DFT results

Ni2SnO4 (space group #227); PBEsol+DMFT (remark: not the ground state); calculated E_gap: 2.29 eV
chalcopyrite magnesium silicon diphosphide, at p = 0.5 GPa; GGA-PBEsol; calculated E_gap: 1.12 eV; vs observed: MgSiP2 (I-42d) at ambient pressure: band gap = 2.2 eV
Zn3Se2Te (space group Imm2), +3% biaxial strain in the (001) plane; LC-ωPBE; calculated E_gap: 6.43 eV
Ti3Mo2Pd (space group #123); BLYP; calculated E_gap: 0.00 eV
CuAu-ordered CGSe; WC; calculated E_gap: 0.00 eV; vs observed: CuGaSe2 (chalcopyrite, I-42d): band gap = 1.68 eV
YIn2ScN4 (space group Pm), on the lattice of YIn2GaN4; LDA; calculated E_gap: 0.99 eV
LaCdAsO (space group #129); LDA; calculated E_gap: 0.95 eV
Sc3LuO6 (space group #156); HSE; calculated E_gap: 5.16 eV